{"formula": "GaBSb2", "sg": "P-4m2", "case": "at 4 GPa", "xc": "PBE0", "remark": "doubtful: the step to a band edge, which was taken from another method's bands, may not hold here", "theoretical minimum direct band gap [eV]": 1.221}
{"formula": "Ta₅W", "sg": "No. 10", "xc": "DFT (PBEsol)", "average volume per atom [Å^3/atom]": 17.3}
{"formula": "gamma-CuI", "sg": "F-43m", "xc": "revTPSS", "average volume per atom [Å^3/atom]": 26.9, "experiment": "volume 27.74 Å³/atom (diffraction)"}
{"formula": "ZnLi₂", "sg": "No. 191", "xc": "DFT (PBEsol)", "C13 [GPa]": 9.03, "C33 [GPa]": 103.8, "C44 [GPa]": 10.81, "polycrystalline Poisson's ratio ν (Hill average)": 0.253, "polycrystalline longitudinal elastic wave velocity vl [km s⁻¹]": 4.475, "transverse wave speed cT in a polycrystalline solid [km s⁻¹]": 2.574}
{"formula": "FeSi-type RuSi", "sg": "P213", "case": "-0.75% biaxial strain in the (110) plane", "xc": "RPBE", "average volume per atom [Å^3/atom]": 13.3}
{"formula": "MnNaP", "sg": "No. 129", "xc": "DFT (r2SCAN)", "remark": "doubtful", "average volume per atom [Å^3/atom]": 16.9}
{"formula": "CdCa₃F₈", "sg": "No. 221", "xc": "HSE06@PBE", "theoretical minimum direct band gap [eV]": 7.212}
{"formula": "Heusler Pd₂MnSb", "xc": "DFT (PBEsol)", "average volume per atom [Å^3/atom]": 16.1, "experiment": "volume 16.48 Å³/atom (diffraction)"}
{"formula": "KSbSe2", "sg": "P2/c", "case": "-3% biaxial strain in the (100) plane", "xc": "PET-MAD-S 1.6 (machine-learned potential)", "remark": "without LO-TO splitting", "highest optical phonon frequency at Γ [cm-1]": 220}
{"formula": "FeCuCl₄", "case": "nanosheet, +1% in-plane biaxial strain", "xc": "WC", "theoretical bandgap [eV]": 0.00}
{"formula": "Co₈Ta₃Ti", "sg": "No. 156", "case": "+1.5% [0001] uniaxial strain", "xc": "DFT (PBE)", "DOS within ~0.4 eV of EF [states/eV per atom]": 1.376}
{"formula": "AlSb", "sg": "No. 225", "case": "with the lattice vectors of InSb", "xc": "DFT-LDA", "theoretical bandgap [eV]": 0.00, "experiment": "unstrained AlSb (sphalerite, F-43m): band gap 1.6 eV (298 K)"}
{"formula": "NaLiSbNbS6", "sg": "R3", "case": "+3% uniaxial strain along [0001]", "xc": "DFT (PBE)", "average volume per atom [Å^3/atom]": 26.1}
{"formula": "InGa2AlO6", "sg": "Cm", "xc": "MACE-MPA-0 (machine-learned potential)", "average volume per atom [Å^3/atom]": 11.4}
{"formula": "In4TeSeS2", "sg": "P3m1", "case": "P3m1 order with 25% unlike pairs", "xc": "PET-OMat-S+D3(BJ) (machine-learned potential)", "average volume per atom [Å^3/atom]": 29.3}
{"formula": "Ge₃BrI₅", "sg": "No. 156", "xc": "rVV10", "lattice parameter a [Å]": 4.256, "c [Å]": 20.38, "mass per unit volume [g/cc]": 4.843, "average nearest-neighbour interatomic distance [Å]": 3.015}